According to LDA (VWN), SnCoIrMn in F-43m, #216 has a total magnetic moment per atom of 1.25 μB/atom.

According to r2SCAN+rVV10, C7H16F3NO3S in P-1 (at 2 GPa) has a calculated smallest direct gap of 7.028 eV.

According to DFT (r2SCAN), IrCoTa$_2$Ge$_2$ in Pmc2$_1$, #26 (biaxially strained by -1.2% in the (100) plane) has a longest Ta–neighbour distance in the first coordination sphere of 3.318 Å and a perpendicular strain ε$_⊥$ along the (100) normal of 1.346 %.

According to hybrid DFT (HSE06), NbFePb$_2$O$_6$ in Fm-3m, #225 (remark: not the ground state) has a largest local spin magnetic moment μ$_{spin}$ of 4.239 Bohr magnetons. As measured, PbFe0.5Nb0.5O3 (alloy, rhombohedral perovskite, R3) has an ordered moment of 0.8 μB (polycrystal, for Fe, 77 K, neutron diffraction).

According to HSE06+D3, Bi3S3O2 in I4/mmm (at 1 GPa) has a calculated smallest direct gap of 0.745 eV.

According to DFT-PBEsol, IrLaAs in I4$_1$md, #109 (under uniaxial strain of -1.5% in the [100] direction) has a strain energy per atom of 1.100 meV/atom and an applied uniaxial stress (σ > 0 for tension) of -1.125 GPa.

At the PET-MAD-S 1.6+D3(BJ) (machine-learned potential) level, C$_{10}$H$_7$N$_3$ in P-1, #2 shows an average volume per atom of 10.3 Å³/atom. As measured, it has a volume of 10.56 Å³/atom (293 K, diffraction).

At the hybrid DFT (HSE06) level, TiHfPb$_2$O$_6$ in I4/mmm, #139 shows an average volume per atom of 13.0 Å³/atom.